Computed values

According to PET-MAD-S 1.6 (machine-learned potential), RbCdTlCl6 in P312 (on the lattice of CsCdTlCl6) (remark: without LO-TO splitting) has a maximum zone-center phonon frequency (no LO-TO splitting) of 228 cm⁻¹.

At the PET-OMat-S (machine-learned potential) level, ZnNi2AuN in P4/mmm (remark: without LO-TO splitting) shows a maximum zone-center phonon frequency (no LO-TO splitting) of 527 cm⁻¹.

According to MACE-MPA-0 (machine-learned potential), Sr2CuO4 in I4/mmm (remark: without LO-TO splitting) has a maximum zone-center phonon frequency (no LO-TO splitting) of 448 cm⁻¹.

At the PET-OMat-S (machine-learned potential) level, MoPt2 in Immm (-0.5% uniaxial strain along [100]) (remark: without LO-TO splitting) shows a maximum zone-center phonon frequency (no LO-TO splitting) of 177 cm⁻¹.

According to DFT (PBEsol), Mn2AlB2 MAB phase in Cmmm (+2% biaxial strain in the (001) plane) (remark: without LO-TO splitting) has a maximum zone-center phonon frequency (no LO-TO splitting) of 873 cm⁻¹.

At the r2SCAN meta-GGA level, Ti2Ni in I4/mmm (remark: without LO-TO splitting) shows a maximum zone-center phonon frequency (no LO-TO splitting) of 326 cm⁻¹.

At the SOGGA level, CuAlBr4 in I-4 (on the lattice of CuAlCl4) (remark: without LO-TO splitting) shows a maximum zone-center phonon frequency (no LO-TO splitting) of 399 cm⁻¹.

According to PET-OMAD-S (machine-learned potential), Y2ZrN3 in P-3m1 (remark: without LO-TO splitting) has a maximum zone-center phonon frequency (no LO-TO splitting) of 509 cm⁻¹.

At the DFT (PBEsol) level, VRh2Cu in Ama2 (remark: without LO-TO splitting) shows a maximum zone-center phonon frequency (no LO-TO splitting) of 281 cm⁻¹.

According to PET-MAD-S 1.6 (machine-learned potential), TiZr2Al in I4/mmm (remark: without LO-TO splitting) has a maximum zone-center phonon frequency (no LO-TO splitting) of 245 cm⁻¹.

At the r2SCAN meta-GGA level, In5Ga2P5As2 in R3m (remark: without LO-TO splitting) shows a maximum zone-center phonon frequency (no LO-TO splitting) of 366 cm⁻¹.

At the r2SCAN meta-GGA level, GaInAsBi in P3m1 (on the lattice of GaInAsSb) (remark: without LO-TO splitting) shows a maximum zone-center phonon frequency (no LO-TO splitting) of 260 cm⁻¹.

At the DFT (PBEsol) level, Hf4SeS in P-6m2 (remark: without LO-TO splitting) shows a maximum zone-center phonon frequency (no LO-TO splitting) of 316 cm⁻¹.

According to DFT (PBEsol), orthorhombic tridymite (SiO2) in C2221 (-2% biaxial strain in the (100) plane) (remark: without LO-TO splitting) has a maximum zone-center phonon frequency (no LO-TO splitting) of 1245 cm⁻¹. Experimentally, unstrained SiO2 (rutile (stishovite), P42/mnm) has a highest zone-centre phonon of 967 cm⁻¹ (Raman scattering).

At the PET-MAD-S 1.6 (machine-learned potential) level, ordered AgIn0.5Ga0.5Se2 in I-4 (remark: without LO-TO splitting) shows a maximum zone-center phonon frequency (no LO-TO splitting) of 232 cm⁻¹.

According to r2SCAN meta-GGA, PdAuZn in I4mm (remark: without LO-TO splitting) has a maximum zone-center phonon frequency (no LO-TO splitting) of 195 cm⁻¹.